Computed values

compound & space group & observed & theory & E$_{form}$ [eV/atom] \\
\hline
Pt$_5$Ti$_3$ & P4/mmm, #123 & - & r2SCAN meta-GGA & -0.98 \\
Pd$_3$Fe & I4/mmm, #139 & Pd3Fe (Pm-3m): formation enthalpy = -63.99 kJ/mol (high-temperature direct synthesis calorimetry) & PET-OMat-S (machine-learned potential) & -0.11 \\